First-principles data

Crystal; Space group; Case; Theory; Remark; Result; measured
Ga₄Sb₂AsP; #111; -; GGA-PBE; without LO-TO splitting; highest Γ-point phonon frequency 292 cm-1; -
ordered Hf₀.₅Ti₀.₅N; #123; P = 7.5 GPa; GGA-PBEsol; -; "near-Fermi-level density of states (DOS, window half-width ≈ 0.2 eV) 0.378 states/eV per atom; average vF 7.894 10⁵ m/s"; -
chromium rhenium oxide CrReO₆; #127; at the lattice parameters of CrMoO₆; HSE; -; calculated energy band gap 0.00 eV; -
mercurous chloride (HgCl); #139; -; SevenNet-0+D3(BJ) (machine-learned potential); -; volume 27.9 Å³ per atom; volume = 27.35 Å³/atom (diffraction)